{"compound": "TaAcBa2O6", "space_group": "R3", "method": "HSE06", "volume per atom [Å^3/atom]": 17.5}
{"compound": "Bi2Ba", "space_group": "Cmcm", "method": "r2SCAN+rVV10", "volume per atom [Å^3/atom]": 36.7}
{"compound": "BiAc5S4", "space_group": "I4/m", "method": "r2SCAN+rVV10", "volume per atom [Å^3/atom]": 30.6}
{"compound": "SmB2C2", "space_group": "P4/mbm", "method": "r²SCAN", "volume per atom [Å^3/atom]": 10.7}
{"compound": "Al2Pt2Si", "space_group": "P-3m1", "method": "rev-vdW-DF2", "volume per atom [Å^3/atom]": 15.9}
{"compound": "vulcanite (copper monotelluride)", "measured": "volume = 21.37 Å³/atom (diffraction)", "method": "PBEsol", "volume per atom [Å^3/atom]": 22.0}
{"compound": "Zr3Sb", "space_group": "I-4", "method": "r²SCAN", "volume per atom [Å^3/atom]": 23.2}
{"compound": "NbLiRb2O4", "space_group": "P21", "method": "r²SCAN", "volume per atom [Å^3/atom]": 17.6}
{"compound": "CsPb2Br5", "space_group": "Cmmm", "method": "HSE06+D3", "volume per atom [Å^3/atom]": 37.7}
{"compound": "In3Sn4P3S4", "space_group": "P1", "method": "r²SCAN", "volume per atom [Å^3/atom]": 25.6}
{"compound": "ordered InSe0.5S0.5", "space_group": "R-3m", "method": "PBE", "volume per atom [Å^3/atom]": 24.5}
{"compound": "PtBa4Se3", "space_group": "Pm-3m", "method": "r2SCAN+rVV10", "volume per atom [Å^3/atom]": 35.1}
{"compound": "aluminum orthoborate", "space_group": "R-3c", "measured": "volume = 7.91 Å³/atom (diffraction)", "method": "r²SCAN", "volume per atom [Å^3/atom]": 7.1}
{"compound": "AuCa2SiI", "space_group": "R3m", "method": "r²SCAN", "volume per atom [Å^3/atom]": 27.3}
{"compound": "BiBa3N", "space_group": "Pm-3m", "method": "PBEsol", "volume per atom [Å^3/atom]": 32.7}
{"compound": "copper indium telluride", "space_group": "I-42d", "measured": "volume = 29.33 Å³/atom (diffraction)", "method": "HSE06", "volume per atom [Å^3/atom]": 30.6}